PdCuZnAl (1 1 0) (space group P4mm), 10.7 Å film
functional: r2SCAN+D3(BJ)
workfunction: 4.75 eV

CdHg3S2Te2 (11-20) (space group R3m), 4.4 Å film
functional: DFT (PBEsol)
calculated electronic band gap: 1.38 eV

CaLaAgTe3 (space group Cmcm)
functional: LAK
calculated electronic band gap: 1.29 eV

tetragonal CsReO4 (0 0 1) (space group I4_1/amd), 14.7 Å film
functional: DFT (PBEsol)
calculated electronic band gap: 4.27 eV

Pd3CuAu4 (space group Cmmm)
functional: OFR2
remark: doubtful: it includes the strain energy of another functional's geometry
E_form: -0.09 eV atom⁻¹

MgGdAg (10-10) (space group P-62m), 13.2 Å film
functional: HSE06 hybrid DFT
remark: not the ground state
DOS near EF (about ±0.2 eV): 0.658 states/eV per atom
spin polarization P close to the Fermi level: 26.51 %

Mg2ZnN2 (space group C2/m)
functional: DFT (PBEsol)
me*: 0.17 mₑ

Ti2As (space group P31m), Nb_Ti defect (12-fold site), 1 in 18
functional: optB88-vdW
remark: doubtful: it includes the strain energy of another functional's geometry
ΔE_sub: 0.84 eV

BaPdSn3 (space group I4mm)
functional: DFT (PBEsol)
DOS near EF (about ±0.4 eV): 0.348 states/eV per atom

YTaO4 (1 0 0) (space group Pmn2_1), 7.1 Å film
functional: r2SCAN meta-GGA
surface energy σ: 0.95 J m-2

TaIrSi (space group Pnma)
functional: AM05
DOS near EF (about ±0.4 eV): 0.313 states/eV per atom

Sr2Ag3Zn (space group Fmmm), Ga_Zn defect, 1 in 6
functional: vdW-DF-cx
remark: doubtful: it includes the strain energy of another functional's geometry
ΔE_sub: -0.37 eV

W3VS6Se2 (space group Imm2), Se_W^{0} defect (next to 6 S), 24-atom cell, from the pure elements
functional: r2SCAN+D3(BJ)
E_f: 5.15 eV

Cs6AlSb3 (space group P2_1/m)
functional: DFT (PBEsol)
volume per atom: 42.9 Å3/atom
measured: volume 44.02 Å³/atom (diffraction)

Mg6AuGa (space group I4/mmm), (100) surface, 9.8 Å film
functional: HSE06 hybrid DFT
DOS near EF (about ±0.2 eV): 0.308 states/eV per atom

W3RhB3 (space group Cmcm), V_W^{0} defect (15-fold site), 42-atom cell
functional: HSE06 hybrid DFT
DOS near EF (about ±0.4 eV): 0.328 states/eV per atom

Ba4Ag2Ga (space group R-3m)
functional: OFR2
DOS near EF (about ±0.4 eV): 0.808 states/eV per atom

MoSSe (space group Pmma), 2D sheet, 2 layers
functional: r2SCAN+D3(BJ)
conduction band minimum below the vacuum level: 4.22 eV

Sr3Ca3Ga4P8 (space group C2)
functional: MACE-MPA-0+D3(BJ) (machine-learned potential)
transverse sound velocity vt of the polycrystalline aggregate: 2.886 km/s
θD^el: 336.7 K

YCo2Zn10 (space group C2/m), V_Zn^{0} defect (14-fold site), 26-atom cell, from the pure elements
functional: PET-OMat-S (machine-learned potential)
E_f: 1.06 eV

Ag4SiO4 (0 0 1) (space group P4_2/n), 9.3 Å film
functional: r2SCAN+SOC
calculated electronic band gap: 0.69 eV

CrGe2F6 (space group P-1), V_F^{0} defect (site 2 of 3), 36-atom cell
functional: rVV10
net spin magnetization integrated over the cell: 15 μB
largest local spin magnetic moment μ_spin: 3.249 μB

MgTi2C (space group R-3m), (11-20) surface, 6.1 Å film
functional: r2SCAN+D3(BJ)
workfunction: 3.32 eV

Ga3Al2P4Sb (space group Imm2)
functional: DFT (PBEsol)
E_form: -0.36 eV atom⁻¹

Mg2Ir3Sb (10-10) (space group P-3m1), 3.8 Å film
functional: r2SCAN meta-GGA
average distance from each atom to its closest neighbor: 2.588 angstrom
separation of the film's two opposite outermost atomic planes: 3.076 angstrom
closest atom–atom distance: 2.544 angstrom

Zr2Sn2FeCo (space group P42_12)
functional: PET-OMat-S (machine-learned potential)
volume per atom: 18.2 Å3/atom

δ-Cr, Li_Cr defect (14-fold site), 1 in 32
functional: r2SCAN meta-GGA
DOS near EF (about ±0.4 eV): 0.733 states/eV per atom

HfTaNb (space group P3m1)
functional: DFT (PBEsol)
E_form: 0.06 eV atom⁻¹

Hg2Zn7CdS4Se6 (space group Cm)
functional: PET-OMAD-S (machine-learned potential)
G_VRH: 23.51 GPa
Hill-averaged Young's modulus: 62.60 GPa
maximum phonon frequency at Γ (simulation cell): 324.1 1/cm
E_mix (ref. HgZn4S2Se3 and HgCd4S2Se3, both R3m): 6.048 meV/atom
ν (Hill average): 0.332
vL (polycrystal): 4.035 km/s

Zn3GeTe2F6 (space group C2), neutral F interstitial, 36-atom cell
functional: r2SCAN meta-GGA
remark: doubtful
calculated widest band gap in the vicinity of the Fermi level: 1.237 eV

Sr2Cu3ZnSn4 (space group C222), Al_Sn defect (site 1 of 3), 1 in 12
functional: r2SCAN+SOC
DOS near EF (about ±0.4 eV): 0.342 states/eV per atom

6H-BaFeO3
functional: DFT-LDA
remark: doubtful: it includes the strain energy of another functional's geometry
E_form: -2.55 eV atom⁻¹